First-principles data

We ran rVV10 on β-FeB and found that its net magnetization is 0.6 Bohr magnetons per atom. As measured, it has a saturation moment per atom of 0.55 μB (beta-FeB type, 4 K, magnetometry).
When ilmenite NiTiO3 (space group R-3) is calculated with HSE06+D3 (remark: D3 may have made this false), the a is 4.995 Å and the unit-cell parameter c is 13.662 Å. Experimentally, it has a = 5.044, c = 13.819 Å (ilmenite).
We ran optB88-vdW on hexagonal P4O10 (space group R3c) and found that its heat of formation is -2.0 eV per atom. As measured, P4O10 (R3c) has a formation enthalpy of -2984 kJ/mol (hexagonal, 298.15 K, relative to white P).
We ran r2SCAN+rVV10 on OsSe2 (space group Pa-3) and found that its heat of formation is -0.3 eV per atom. As measured, it has a formation enthalpy of -120.1 kJ/mol (298.15 K).